DFT results

1. KMg2BiTe [Pnma]: HSE06+D3 theoretical energy band gap 1.67 eV
2. Ta2Te2O11 [P-1]: hybrid DFT (HSE06) theoretical energy band gap 2.28 eV
3. Ca3Cd(O2)4 [R-3]: hybrid DFT (HSE06) theoretical energy band gap 4.81 eV
4. cubic LaPd<sub>3</sub>Se<sub>4</sub> [Pm-3n, cubic]: hybrid DFT (HSE06) theoretical energy band gap 0.00 eV
5. Pd4Hg2SbTe2 [P63/mmc]: DFT (r2SCAN) theoretical energy band gap 0.00 eV
6. cubic HgGa<sub>2</sub>O<sub>4</sub> [Fd-3m, cubic]: hybrid DFT (HSE06) theoretical energy band gap 2.20 eV
7. Tl2CuVSe4 [Fddd]: DD-r²SCANH with spin-orbit coupling theoretical energy band gap 1.64 eV
8. Bi6Zn2Te4Se2S5 [P-3m1], start: r²SCAN: GW (G₀W₀@r²SCAN) theoretical energy band gap 1.17 eV
9. cubic KYPd<sub>6</sub>Se<sub>8</sub> [Pm-3, cubic]: hybrid DFT (HSE06) theoretical energy band gap 0.65 eV
10. Ba2ZnS3 [Pnma]: DFT (r2SCAN) theoretical energy band gap 2.46 eV; vs experiment: band gap 3.18 eV (powder, optical absorption spectrum)
11. triclinic PbGe<sub>24</sub>Si<sub>11</sub>O<sub>72</sub> [P1, triclinic]: hybrid DFT (HSE06) theoretical energy band gap 4.56 eV
12. tetragonal BePdSe<sub>2</sub> [P4<sub>2</sub>/mmc, tetragonal]: hybrid DFT (HSE06) theoretical energy band gap 1.14 eV
13. monoclinic CaNdAlTiO<sub>6</sub> [Pc, monoclinic]: hybrid DFT (HSE06) (remark: 4f levels left out) theoretical energy band gap 4.91 eV
14. cubic NiPS [P2<sub>1</sub>3, cubic]: DFT (r2SCAN) theoretical energy band gap 0.00 eV
15. monoclinic GaAl<sub>5</sub>O<sub>9</sub> [C2/m, monoclinic]: hybrid DFT (HSE06) theoretical energy band gap 5.87 eV
16. YPtSb [F-43m]: DFT (r2SCAN) theoretical energy band gap 0.46 eV; vs experiment: band gap 0.16 eV (high-temperature resistivity)
17. triclinic GdY<sub>17</sub>Ga<sub>6</sub>O<sub>36</sub> [P1, triclinic]: hybrid DFT (HSE06) theoretical energy band gap 5.43 eV
18. Cu16Se3S5 [P2]: hybrid DFT (HSE06) theoretical energy band gap 1.51 eV
19. triclinic Fe<sub>9</sub>Si<sub>12</sub>B<sub>3</sub>O<sub>40</sub>NH<sub>8</sub> [P1, triclinic]: r²SCAN+U+rVV10 theoretical energy band gap 2.90 eV
20. Ge3P2Se3 [R3m]: hybrid DFT (HSE06) theoretical energy band gap 0.78 eV
21. orthorhombic K<sub>2</sub>Cu<sub>3</sub>AlTe<sub>4</sub> [C222, orthorhombic]: HSE06 with spin-orbit coupling theoretical energy band gap 1.72 eV
22. orthorhombic Te<sub>2</sub>SO<sub>7</sub> [Pmn2<sub>1</sub>, orthorhombic]: r²SCAN+rVV10 theoretical energy band gap 4.06 eV
23. monoclinic Hg<sub>2</sub>Zn<sub>2</sub>Se<sub>3</sub>S [C2, monoclinic]: HSEsol theoretical energy band gap 1.05 eV
24. ScZrFe2GeSi [Pmma]: DFT (r2SCAN) theoretical energy band gap 0.00 eV